r²SCAN predicts that TaOS (space group Cmmm) has a near-Fermi-level density of states (DOS, window half-width ≈ 0.2 eV) of 0.416 states/eV per atom. RPBE gives YSr<sub>2</sub>TaO<sub>6</sub> (space group P4/mmm, tetragonal) (pressure: 12 GPa) a theoretical band gap of 0.58 eV. Experiment gives YSr2TaO6 (P21/c) at ambient pressure an optical gap of 4.7 eV (at room temperature, from the onset of optical absorption).